With PBEsol, we obtain for TeSO₆ [R3̄] (at 1.5 GPa) a static dielectric constant of 21.
Calculations on ZrSiO4 [Cmmm] with PBEsol yield a static dielectric constant of 28. In the lab, ZrSiO4 (phase not stated) shows a static permittivity of 12.6.
With PBE, we obtain for BaAlSiH [P3m1] (+1% biaxial strain in the (0001) plane) (remark: doubtful) a static dielectric constant of 20.
With PBE+D3(BJ), we obtain for ordered W₀.₅Mo₀.₅SSe [Cm] (-0.8% uniaxial strain along [010]) a static dielectric constant of 13.
Calculations on zinc-blende aluminum arsenide [F4̄3m] (-3% biaxial strain in the (001) plane, other dimensions held) with PBE yield a static dielectric constant of 11. As measured, unstrained AlAs (F-43m) has a static permittivity of 10.06 (300 K, derived from the measured refractive index).
With PBE, we obtain for wurtzite copper(I) chloride (remark: doubtful) a static dielectric constant of 9. In the lab, CuCl (zincblende, F-43m) shows a static permittivity of 7.7 (constant strain).
With PBE, we obtain for α-sodium aluminum hydride a static dielectric constant of 9.
Calculations on zinc-blende aluminum antimonide with PBE (remark: doubtful) yield a static dielectric constant of 13. Measurements on AlSb (F-43m) find a static permittivity of 11.2.
With PBEsol, we obtain for KNaGeF₆ [F4̄3m] a static dielectric constant of 5.
Calculations on AlInN2 [R-3m] with PBEsol yield a static dielectric constant of 29.
Calculations on Li₃OCl (lithium oxychloride) [Pm3̄m] (+0.75% biaxial strain in the (111) plane) with PBEsol yield a static dielectric constant of 16.
Calculations on B4 magnesium oxide (+0.75% biaxial strain in the (0001) plane) with PBE yield a static dielectric constant of 6. Experiment gives unstrained MgO (phase not stated) a static permittivity of 9.6 (80 K, at 10-1000 GHz).
With PBEsol, we obtain for KHgAs₃O₆ [R3] a static dielectric constant of 13.
With PBE+D3(BJ), we obtain for MoSeTe [R3m] (+4.5% shear strain between [1-100] and [0001]) a static dielectric constant of 18.
With PBEsol, we obtain for Na₂SiO₃ (sodium metasilicate) [Cmc2₁] (+2% biaxial strain in the (010) plane) a static dielectric constant of 6.
Calculations on alpha-lithium aluminum hexahydride (+2% uniaxial strain along [0001]) with PBEsol yield a static dielectric constant of 9.
With PBE+D3(BJ), we obtain for WSTe [R3m] (-0.5% biaxial strain in the (0001) plane) a static dielectric constant of 16.
Calculations on wurtzite cadmium sulphide (-1.6% biaxial strain in the (0001) plane) with PBE (remark: doubtful) yield a static dielectric constant of 10. As measured, unstrained CdS (wurtzite, P63mc) has a static permittivity of 10 (300 K).
Calculations on Pb2ZrTiO6 [P4mm] with PBE yield a static dielectric constant of 79. As measured, PbZr0.5Ti0.5O3 (tetragonal perovskite, mainly c-axis oriented, slight rhombohedral content, P4mm) has a static permittivity of 250 (film, along c, 300 K, LCR meter).
With PBE, we obtain for ordered Li₀.₅Na₀.₅Cl₀.₅Br₀.₅ [R3m] (+3% biaxial strain in the (0001) plane) a static dielectric constant of 24.
Calculations on ordered Zn₀.₇₅Cd₀.₂₅F₂ [Pm3̄m] with PBE yield a static dielectric constant of 17.
Calculations on ordered In₀.₅Al₀.₅P [P3m1] with PBE yield a static dielectric constant of 12.
With PBEsol, we obtain for ordered Mg₀.₅Zn₀.₅O [P4/mmm] (-1.5% biaxial strain in the (001) plane) a static dielectric constant of 16.
With PBE, we obtain for K₂CdSe₂O₆ [R3̄m] (-1% biaxial strain in the (0001) plane) a static dielectric constant of 10.